Computed values

compound & space group & case & experimental value & functional & remark & result \\
\hline
La & Im-3m & - & - & r2SCAN meta-GGA & - & density of states within about 0.2 eV of the Fermi level 2.764 states/eV per atom; mean Fermi velocity 2.943 10⁵ m/s \\
GaTaCGe & P3m1 & at 1.5 GPa & - & DFT (PBEsol) & doubtful: the result may have an error that comes from the set-up or the analysis & mean distance from the Ta site to its first shell of neighbours 2.544 Å \\
Fe3PtNi4 & R-3m & +2.25% biaxial strain in the (0001) plane, other dimensions held & - & DFT (PBEsol) & - & mean distance to the nearest neighbour 2.550 Å; shortest distance from Fe to its first shell of neighbours 2.550 Å; longest distance from Fe to its first shell of neighbours 2.579 Å \\
Te & Pm-3m & - & Te (hexagonal, P3121): bulk modulus = 23.02 GPa & r2SCAN meta-GGA & - & bulk modulus 55 GPa \\
Nb2VN3 & Immm & at 4.5 GPa & - & DFT (PBEsol) & - & density of states within about 0.2 eV of the Fermi level 0.593 states/eV per atom; spin polarisation near the Fermi level 15.84 %; largest spin moment on one atom 0.808 μB \\
Mn2RhCo & Fm-3m & - & - & SevenNet-0 (machine-learned potential) & - & volume 13 Å³/atom \\
Na2SrSnO4 & P-6m2 & +1.6% uniaxial strain along [0001], other dimensions held & - & DFT (PBE) & doubtful & hole mass (harmonic mean over directions) 2.944 m_e \\
W2MoSi6 & C222 & - & - & DFT (PBEsol) & - & volume 13 Å³/atom \\
RbKBrI & P4/mmm & +1.2% biaxial strain in the (001) plane & - & DFT (PBE) & - & lowest optical phonon at the zone centre (negative if imaginary) 28.86 cm⁻¹; mean electronic relative permittivity 2.586; long-wavelength refractive index (mean over directions) 1.608; birefringence (extraordinary less ordinary index) 0.002 \\
Heusler ZrCu2Al & - & - & - & MACE-MPA-0 (machine-learned potential) & - & longitudinal speed of sound in a polycrystal 5.640 km/s; transverse speed of sound in a polycrystal 2.964 km/s; elastic Debye temperature 398.2 K \\
AsInP2 & Cm & - & - & PET-OMat-S (machine-learned potential) & - & bulk modulus 37 GPa \\
Pb4HgS5 & I-4m2 & - & - & TPSS & doubtful & mean electron mass 1.04 m_e \\
WNb2 & P-3m1 & - & - & r2SCAN meta-GGA & - & density of states within about 0.2 eV of the Fermi level 0.917 states/eV per atom \\
Ta2O5 & Cmmm & - & Ta2O5 (Amm2): band gap = 4.0 eV (powder, diffuse reflectance) & r2SCAN meta-GGA & - & computed band gap 2.7 eV \\
Cd2ZnSSe2 & I-4m2 & - & - & r2SCAN meta-GGA & - & mean electron mass 0.12 m_e \\
NaY2Zn8In & Pmm2 & - & - & DFT-LDA & - & computed band gap 0.0 eV \\
Pt3PdGeSi3 & Pm & uniaxial strain ∥ [100]: +2% & - & SevenNet-l3i5 (machine-learned potential) & - & volume 16 Å³/atom \\
GeSc4Te7 & P-3m1 & - & - & rev-vdW-DF2 & - & mean electron mass 0.60 m_e \\
HfGeO4 & P-421m & - & - & DFT (PBE) & - & static permittivity 25 \\
AlGa2PAs2 & Imm2 & - & - & GFN1-xTB (tight binding) & without LO-TO splitting & top optical phonon 378 cm-1 \\
InGa3Te2Se2 & P3m1 & -2.4% biaxial strain in the (0001) plane, other dimensions held & - & vdW-DF-cx & - & energy relative to the unstrained cell 10.60 meV/atom; mean in-plane stress, positive in tension -2.595 GPa \\
GaAl4As5 & Cm & -3% uniaxial strain along [001] & - & PBE0@PBE & - & computed smallest direct gap 2.912 eV \\
SnTi3Se8 & P-4 & - & - & BLYP & doubtful: it relaxed to a cell whose proportions differ from the given one's by over 8% & volume 36 Å³/atom \\
wurtzite MgTe & - & +1% isotropic strain within the (11-20) plane & - & SCAN & - & energy relative to the unstrained cell 1.195 meV/atom; mean in-plane stress, positive in tension 0.594 GPa \\
ReNiSb & F-43m & - & - & RPBE & - & volume 17 Å³/atom \\
In2GaAl2P5 & Cm & - & - & DFT (PBE) & - & computed smallest direct gap 1.479 eV \\
W3ReS2Se6 & P3m1 & - & - & PBE+D3(BJ) & - & volume 19 Å³/atom \\
AlBNP & P-6m2 & - & - & PET-MAD-S 1.6+D3(BJ) (machine-learned potential) & without LO-TO splitting & top optical phonon 1045 cm-1 \\
NiPtTe2 & P-3m1 & - & - & r2SCAN meta-GGA & - & density of states within about 0.2 eV of the Fermi level 0.627 states/eV per atom; mean Fermi velocity 5.132 10⁵ m/s \\
CdCoO2 & Pmc21 & spins alternating (100) planes & - & DFT (PBEsol) & - & largest spin moment on one atom 2.286 μB; energy relative to the ferromagnetic start -29.01 meV per Co atom \\
half-Heusler HfNiSi & - & - & - & HSE06 hybrid DFT & - & computed smallest direct gap 1.609 eV \\
Al6PAs2Sb3 & P3m1 & +1.5% isotropic strain within the (0001) plane & - & PET-OMat-S (machine-learned potential) & without LO-TO splitting & top optical phonon 414 cm-1 \\